At the DFT-PBE level, rhombohedral Fe3Co3Ga2 (R-3m) (remark: not the ground state; doubtful) shows a ρ_calc of 8.374 g/cm³, a nearest-neighbor distance averaged over all atoms of 2.457 Å, a cell length a of 4.052 Å, a lattice constant c of 20.24 Å and an average Fe-site bond length (14 nearest neighbors) of 2.664 Å.

At the DFT-PBE level, cubic KOs2S6 (Fd-3m) shows a ρ_calc of 4.682 g/cm³, a nearest-neighbor distance averaged over all atoms of 2.472 Å, a cell length a of 12.02 Å and an average K-site bond length (6 nearest neighbors) of 3.526 Å.

At the DFT-PBEsol level, VZrTiN3 (P3m1) shows a ρ_calc of 6.521 g/cm³, a nearest-neighbor distance averaged over all atoms of 2.121 Å, a cell length a of 3.043 Å, a lattice constant c of 7.369 Å and an average V-site bond length (6 nearest neighbors) of 2.093 Å.

At the DFT-PBEsol level, spinel LiTi2O4 (Fd-3m) (-0.75% biaxial strain parallel to (001)) shows a ρ_calc of 3.820 g/cm³, a nearest-neighbor distance averaged over all atoms of 1.981 Å, a min. Li–1NN distance of 1.978 Å, a distance from Li to its farthest first-shell neighbor of 1.978 Å and an εzz (z normal to the (001) plane) of 0.761 %.

According to DFT-PBEsol, Hf2ZrGeO8 (C2/m) has a ρ_calc of 8.593 g/cm³, a nearest-neighbor distance averaged over all atoms of 2.032 Å, a cell length a of 12.38 Å, a cell length b of 3.459 Å, a lattice constant c of 5.915 Å and an angle β between the conventional lattice vectors a and c of 98.08 degrees.

According to DFT-r2SCAN, rhombohedral MgCdSiGeO6 (R3) has a ρ_calc of 5.880 g/cm³, a nearest-neighbor distance averaged over all atoms of 1.879 Å, a cell length a of 5.073 Å, a lattice constant c of 12.67 Å and an average Si-site bond length (6 nearest neighbors) of 1.816 Å.

According to DFT-PBE, cubic BiScO3 (Pm-3m) has a ρ_calc of 7.401 g/cm³, a nearest-neighbor distance averaged over all atoms of 2.207 Å, a cell length a of 4.076 Å and a minimum nearest-neighbour distance for Bi of 2.882 Å.

At the DFT-PBE level, monoclinic CoCu (C2/m) shows a ρ_calc of 8.876 g/cm³, a nearest-neighbor distance averaged over all atoms of 2.461 Å, a cell length a of 11.11 Å, a cell length b of 2.523 Å, a lattice constant c of 8.401 Å and an angle β between the conventional lattice vectors a and c of 128.9 degrees.

In experiments on Ca2SnO4 (Pbam), a = 5.754, b = 9.702, c = 3.266 Å (diffraction, on the paper's own axes). According to DFT-r2SCAN, orthorhombic Ca2SnO4 (Pbam) has a ρ_calc of 4.752 g/cm³, a nearest-neighbor distance averaged over all atoms of 2.159 Å, a cell length a of 5.763 Å, a cell length b of 9.733 Å, a lattice constant c of 3.276 Å and an average Sn-site bond length (6 nearest neighbors) of 2.110 Å.

According to DFT-PBE, tetragonal AlNb (P4/mmm) has a ρ_calc of 5.910 g/cm³, a nearest-neighbor distance averaged over all atoms of 2.829 Å, a cell length a of 2.829 Å, a lattice constant c of 4.208 Å and an average Nb-site bond length (12 nearest neighbors) of 2.879 Å.

At the DFT-r2SCAN level, orthorhombic Th2CoN3 (Immm) shows a ρ_calc of 11.11 g/cm³, a nearest-neighbor distance averaged over all atoms of 2.133 Å, a cell length a of 3.544 Å, a cell length b of 3.799 Å, a lattice constant c of 12.55 Å and an average Co-site bond length (4 nearest neighbors) of 1.982 Å.

At the DFT-PBEsol level, tetragonal La2NiHfO6 (P4/mmm) shows a ρ_calc of 8.084 g/cm³, a nearest-neighbor distance averaged over all atoms of 2.095 Å, a cell length a of 3.982 Å, a lattice constant c of 7.913 Å and an average Ni-site bond length (6 nearest neighbors) of 1.969 Å.